DFT results

* monoclinic TlGaSeTe (space group C2, #5), +3.38% shear strain between [100] and [010]: PBE energy relative to the unstrained cell 0.817 meV/atom, shear stress 0.261 GPa
* Ni2GeSi (space group Pmm2), +3% uniaxial strain along [100]: PBEsol density of states within about 0.4 eV of the Fermi level 0.298 states/eV per atom, energy relative to the unstrained cell 1.092 meV/atom, uniaxial stress, positive in tension 0.527 GPa
* Mg4SnSiO8 (space group P3m1): rigid-ion Morse (force field) volume 11.7 Å³/atom
* LiMnNbO4 (space group Imma): LDA (remark: not the ground state; doubtful) spin polarisation near the Fermi level -1.90 %
* tetragonal PdPtNi6 (space group P4/mmm, #123), +3.38% shear strain between [001] and [110]: PBEsol density of states within about 0.2 eV of the Fermi level 1.578 states/eV per atom, spin polarisation near the Fermi level -68.48 %, largest spin moment on one atom 0.771 μB, energy relative to the unstrained cell 5.776 meV/atom, shear stress 4.698 GPa
* A15 V3Sn: PBEsol (remark: doubtful: it includes the strain energy of another functional's geometry) formation energy 0.00 eV/atom; vs measured: formation enthalpy -66.9 kJ/mol (cubic, 298 K)
* MoReS4, sheet, +1.5% biaxial strain in its plane: LDA (VWN) calculated band gap 0.00 eV
* hexagonal BaSr2Cl6 (space group P-6, #174), -3% biaxial strain in the (0001) plane: PBEsol (remark: doubtful) hole mass (harmonic mean over directions) 1.190 m_e
* NdRh3C (space group Pm-3m): SevenNet-l3i5 (machine-learned potential) volume 15.2 Å³/atom
* AlTaO4 (space group Pbcn), +2% uniaxial strain along [010]: PBEsol (remark: doubtful) hole mass (harmonic mean over directions) 0.916 m_e
* SnSi3 (space group P3m1): r2SCAN lowest optical phonon at the zone centre (negative if imaginary) 51.46 cm⁻¹
* SrAlSnH (space group P3m1): r2SCAN density 4.341 g/cm³, mean distance to the nearest neighbour 2.187 Å, lattice constant a 4.494 Å, lattice constant c 5.126 Å, mean distance from the Sn site to its 3 nearest neighbours 2.674 Å
* monoclinic CoNi3Si8 (space group C2/m, #12), +1% uniaxial strain along [010]: LDA density of states within about 0.4 eV of the Fermi level 0.197 states/eV per atom, energy relative to the unstrained cell 0.728 meV/atom, uniaxial stress, positive in tension 1.948 GPa
* orthorhombic SnO (space group Pmn2_1, #31): PBE+D3(BJ) volume 18.5 Å³/atom; vs measured: SnO (P4/nmm): volume 17.46 Å³/atom (diffraction)
* rhombohedral ScB5N6 (space group R32, #155), at 1.5 GPa: LDA (remark: doubtful) hole mass (harmonic mean over directions) 2.208 m_e
* trigonal YAl2Si2 (space group P-3m1, #164), +2.4% uniaxial strain along [1-100]: PBE density of states within about 0.2 eV of the Fermi level 0.309 states/eV per atom, energy relative to the unstrained cell 3.267 meV/atom, uniaxial stress, positive in tension 2.198 GPa